BeAg2PbS4 [I-4, #82] was studied in r2SCAN (remark: without LO-TO splitting), where its highest-frequency Γ mode without LO–TO splitting equals 505 1/cm.
Within r2SCAN, InN [F-43m] (at 7.5 GPa) (remark: without LO-TO splitting) is found to have a highest-frequency Γ mode without LO–TO splitting of 495 1/cm. In the lab, InN (F-43m) shows a highest zone-centre phonon of 457 cm⁻¹ (film, Raman scattering).